{"formula": "tetragonal rutile SnO2", "experiment": "C44 = 103.1 GPa (single crystal, 300 K), Poisson's ratio = 0.291 (polycrystal, 293 K)", "xc": "GGA-PBEsol", "elastic stiffness coefficient c44 [GPa]": 88.24, "Poisson's ratio (Voigt–Reuss–Hill average)": 0.301}
{"formula": "B1 ZrC", "experiment": "C44 = 159.3 GPa (rock salt, single crystal), Poisson's ratio = 0.2 (face-centred cubic), longitudinal speed of sound = 8.24 km/s (298 K), Debye temperature = 649 K (calorimetric, per gram-atom of alloy, low-temperature heat capacity)", "xc": "GGA-PBEsol", "elastic stiffness coefficient c44 [GPa]": 157.0, "Poisson's ratio (Voigt–Reuss–Hill average)": 0.207, "longitudinal wave velocity of the polycrystalline aggregate [km s⁻¹]": 8.316, "transverse sound velocity v_t of the polycrystalline aggregate [km s⁻¹]": 5.052, "Debye temperature from elastic constants [K]": 712.0}
{"formula": "B2 CoGa", "sg": "Pm-3m", "xc": "GGA-PBEsol", "elastic stiffness coefficient c44 [GPa]": 122.9, "Drude ħω_p (rms average over x, y and z) [eV]": 4.254, "direction-averaged ρλ [10⁻¹⁶ Ω m²]": 13.76, "Poisson's ratio (Voigt–Reuss–Hill average)": 0.335, "longitudinal wave velocity of the polycrystalline aggregate [km s⁻¹]": 5.682, "transverse sound velocity v_t of the polycrystalline aggregate [km s⁻¹]": 2.833}
{"formula": "ZrSiC2", "sg": "R3m", "case": "+1.5% uniaxial strain along [0001]", "xc": "GGA-PBEsol", "elastic stiffness coefficient c44 [GPa]": -21.19, "E_strained − E_unstrained [meV/atom]": 2.815, "longitudinal stress in uniaxial tension (+) or compression (−) [GPa]": 4.664}
{"formula": "tetragonal Pt-Al-Cu compound PtAlCu2", "sg": "I-4m2", "xc": "MACE-MPA-0 (machine-learned potential)", "elastic stiffness coefficient c44 [GPa]": 79.01, "Poisson's ratio (Voigt–Reuss–Hill average)": 0.352, "longitudinal wave velocity of the polycrystalline aggregate [km s⁻¹]": 4.574, "transverse sound velocity v_t of the polycrystalline aggregate [km s⁻¹]": 2.185, "Debye temperature from elastic constants [K]": 308.7}
{"formula": "hexagonal TiNb2N3 (titanium niobium nitride)", "sg": "P-6m2", "xc": "MACE-MPA-0 (machine-learned potential)", "elastic stiffness coefficient c44 [GPa]": 82.34, "Poisson's ratio (Voigt–Reuss–Hill average)": 0.317, "longitudinal wave velocity of the polycrystalline aggregate [km s⁻¹]": 8.642, "transverse sound velocity v_t of the polycrystalline aggregate [km s⁻¹]": 4.471, "Debye temperature from elastic constants [K]": 679.1}
{"formula": "tetragonal CdZn2SSe2", "sg": "I-4m2", "xc": "PET-OMat-S (machine-learned potential)", "elastic stiffness coefficient c44 [GPa]": 31.56, "Poisson's ratio (Voigt–Reuss–Hill average)": 0.309, "longitudinal wave velocity of the polycrystalline aggregate [km s⁻¹]": 4.179, "transverse sound velocity v_t of the polycrystalline aggregate [km s⁻¹]": 2.195, "Debye temperature from elastic constants [K]": 252.2}
{"formula": "B2 GaRu", "sg": "Pm-3m", "xc": "GGA-PBEsol", "elastic stiffness coefficient c44 [GPa]": 125.2, "Poisson's ratio (Voigt–Reuss–Hill average)": 0.304, "longitudinal wave velocity of the polycrystalline aggregate [km s⁻¹]": 5.871, "transverse sound velocity v_t of the polycrystalline aggregate [km s⁻¹]": 3.117, "Debye temperature from elastic constants [K]": 436.9}
{"formula": "B2 W0.5Mo0.5", "xc": "GGA-PBE", "elastic stiffness coefficient c44 [GPa]": 122.7, "Poisson's ratio (Voigt–Reuss–Hill average)": 0.293, "longitudinal wave velocity of the polycrystalline aggregate [km s⁻¹]": 5.661, "transverse sound velocity v_t of the polycrystalline aggregate [km s⁻¹]": 3.064, "Debye temperature from elastic constants [K]": 405.1}
{"formula": "w-BN", "sg": "P6_3mc", "experiment": "longitudinal speed of sound = 16000 m/s (wurtzite, orientational average, inelastic X-ray scattering), transverse speed of sound = 11450 m/s (wurtzite, orientational average, inelastic X-ray scattering), Debye temperature = 1460 K (w-BN (wurtzite)); BN (cubic, F-43m): Poisson's ratio = 0.12", "xc": "PET-OMAD-S (machine-learned potential)", "elastic stiffness coefficient c44 [GPa]": 312.7, "Poisson's ratio (Voigt–Reuss–Hill average)": 0.130, "longitudinal wave velocity of the polycrystalline aggregate [km s⁻¹]": 15.53, "transverse sound velocity v_t of the polycrystalline aggregate [km s⁻¹]": 10.13, "Debye temperature from elastic constants [K]": 1832}
{"formula": "tetragonal NbRuNiSi2 (niobium ruthenium nickel silicide)", "sg": "I-4m2", "xc": "PET-OMAD-S (machine-learned potential)", "elastic stiffness coefficient c44 [GPa]": 63.56, "Poisson's ratio (Voigt–Reuss–Hill average)": 0.345, "longitudinal wave velocity of the polycrystalline aggregate [km s⁻¹]": 6.292, "transverse sound velocity v_t of the polycrystalline aggregate [km s⁻¹]": 3.062, "Debye temperature from elastic constants [K]": 428.6}
{"formula": "cubic Ta-W-Mo compound TaWMo2", "sg": "Fm-3m", "xc": "r²SCAN", "elastic stiffness coefficient c44 [GPa]": 100.4, "Poisson's ratio (Voigt–Reuss–Hill average)": 0.305, "longitudinal wave velocity of the polycrystalline aggregate [km s⁻¹]": 5.480, "transverse sound velocity v_t of the polycrystalline aggregate [km s⁻¹]": 2.903, "Debye temperature from elastic constants [K]": 382.1}